DFT results

MnFe2O4 (P3m1) / r²SCAN+U+rVV10 / volume 11.6 Å³/atom; vs expt.: MnFe2O4 (Fd-3m): volume 10.96 Å³/atom (diffraction)
GaTiSbO6 (#113) / r²SCANh / volume 10.6 Å³/atom
Y2AgIn2 (#26) / r²SCAN / volume 24.8 Å³/atom
Fe2GaO4 (#76) / r²SCAN+U / volume 10.6 Å³/atom